Computed values

Experiment gives CoPO4 (Pnma) an ordered moment of 3.1 μB (for Co, neutron powder diffraction).
Q: What does PBE+U give for olivine CoPO₄?
A: The largest local spin magnetic moment μ_spin is 3.100 μ_B.

Q: What does TPSS give for VTaC2 (R-3m) (+1.5% uniaxial strain along [0001])?
A: The near-Fermi-level density of states (DOS, window half-width ≈ 0.2 eV) is 0.409 states/eV per atom, the mean Fermi speed is 4.923 10⁵ m/s, the E(ε) − E(0) is 3.159 meV/atom and the stress along the uniaxial loading direction (positive for tension) is 7.069 GPa.

As measured, HfB2 (P6/mmm) at ambient pressure has a volume of 9.90 Å³/atom (diffraction).
Q: What does PET-OMat-S (machine-learned potential) give for hexagonal HfB₂ (P6/mmm) (pressurized to 16 GPa)?
A: The average volume per atom is 9.4 Å³/atom.

Task: estimate the DFT (PBEsol) result for TiMoSi4 (P21/m).
Answer: formation energy per atom -0.44 eV/atom

Q: What does HSE06@PBE give for LaYAl2O6 (I-42m)?
A: The calculated lowest direct bandgap is 5.461 eV.

Q: What does PBE+D3(BJ) give for hexagonal AlB₅N₆ (P6̄2m) (pressurized to 1.5 GPa)?
A: The lattice constant a is 4.521 Å, the unit cell dimension c is 6.180 Å, the mass density is 2.506 g/cc, the avg. NN distance rNN is 1.485 Å, the shortest B–neighbor distance in the first coordination shell is 1.410 Å and the largest B–ligand distance in the first coordination shell is 1.508 Å.

Task: estimate the DFT (PBEsol) result for tetragonal GeSb₂S₄ (I4̄m2).
Answer: average volume per atom 22.4 Å³/atom

Task: estimate the GFN1-xTB (tight binding) result for trigonal Al₂Ga₃InP₆ (P3m1).
Answer: elastic modulus C44 30.59 GPa, Poisson's ratio (Voigt–Reuss–Hill average) 0.294, empirically estimated Vickers hardness 5.113 GPa, polycrystalline longitudinal sound velocity 5.790 km s⁻¹, polycrystalline transverse sound velocity 3.128 km s⁻¹ and θD from elastic constants 367.9 K

Task: estimate the hybrid DFT (HSE06) result for ScPb2TaO6 (Pmm2).
Answer: calculated band gap 3.53 eV

Task: estimate the PET-MAD-S 1.6 (machine-learned potential) result for orthorhombic Sn₂Zn₃Ag₃ (Pmm2) (remark: doubtful: it relaxed to a cell whose proportions differ from the given one's by over 8%).
Answer: average volume per atom 18.4 Å³/atom

Q: What does PBE+D3(BJ) give for trigonal Al₄Se₃S (P3m1) (+2.4% biaxial strain in (0001), no Poisson relaxation)?
A: The electron band mass is 0.47 m_0.

Q: What does DFT (PBE) give for tetragonal Zn₂SeTe (P4̄m2)?
A: The lowest zone-centre optic mode frequency (negative when imaginary) is 59.40 cm-1.

Q: What does rSCAN give for orthorhombic Sn₂Cu₂AuAg₃ (Amm2) ((001) biaxial strain, ε = -2.25%) (remark: doubtful)?
A: The E(ε) − E(0) is 5.132 meV/atom.

Q: What does DFT (PBEsol) give for monoclinic SnHfO₄ (P2₁/m)?
A: The average volume per atom is 11.4 Å³/atom.

Task: estimate the optB88-vdW result for tetragonal RhLaGe₃ (I4mm) ((110) biaxial strain, ε = -1.5%).
Answer: average volume per atom 20.6 Å³/atom

Q: What does DFT (r2SCAN) give for Cu3PS4 (P21)?
A: The near-Fermi-level density of states (DOS, window half-width ≈ 0.4 eV) is 0.446 states/eV per atom and the configurational energy (Pmn21 ordering taken as zero) is 133.9 meV/atom.